Compound & Space group & System & Theory & Remark & Result & measured \\
\hline
S$_9$SeSn$_4$V & P3m1, trigonal & +1.2% biaxial strain in the (0001) plane & GGA-PBEsol & - & density of states within about 0.4 eV of the Fermi level 0.209 states/eV per atom; spin polarisation near the Fermi level 75.58 %; largest spin moment on one atom 1.263 μB & - \\
As$_2$B$_4$NP & Pmm2, orthorhombic & - & MACE-MPA-0 (machine-learned potential) & doubtful: it includes the strain energy of another functional's geometry & energy of formation 0.30 eV/atom & - \\
Mn2PBr & P3m1 & - & optB88-vdW & - & volume 21.6 Å³/atom & - \\
AlYO3 & P3m1 & - & PW91 & - & energy of formation -3.07 eV/atom & AlYO3 (perovskite, Pnma): formation enthalpy -1813.4 kJ/mol (298 K) \\
Sc3AlO6 & Cm & +0.8% uniaxial strain along [010] & GGA-PBE & - & longest distance from O to its first shell of neighbours 2.381 Å; mean transverse strain -0.161 % & - \\
CaF$_4$Zn & P4/mmm, tetragonal & - & PET-MAD-S 1.6 (machine-learned potential) & - & volume 11.8 Å³/atom & CaF4Zn (I41/a): volume 13.00 Å³/atom (diffraction) \\
Co$_3$InS$_2$Sn & R$\bar{3}$m, rhombohedral & +3% biaxial strain in the (11-20) plane, other dimensions held & PET-OMat-S (machine-learned potential) & - & energy relative to the unstrained cell 18.04 meV/atom; mean in-plane stress, positive in tension 5.613 GPa & - \\
Na$_4$O$_7$V$_2$ & C2/m, monoclinic & - & PBE+U & - & largest spin moment on one atom 0.000 μB & - \\
WMo3N4 & P63mc & -2% biaxial strain in the (0001) plane & WC & - & density of states within about 0.4 eV of the Fermi level 0.407 states/eV per atom & - \\
AsNbO$_{10}$Ta$_2$ & Amm2, orthorhombic & +3% biaxial strain in the (001) plane & GGA-PBE & - & longest distance from O to its first shell of neighbours 2.031 Å; strain normal to the (001) plane -1.830 % & - \\
Cd$_3$MnTe$_4$ & Pmm2, orthorhombic & +1.5% biaxial strain in the (001) plane & B3LYP & - & calculated band gap 2.04 eV & - \\
ordered In$_{0.25}$Ga$_{0.75}$Sb & Amm2, orthorhombic & - & GGA-PBE & without LO-TO splitting & top optical phonon 199 cm-1 & - \\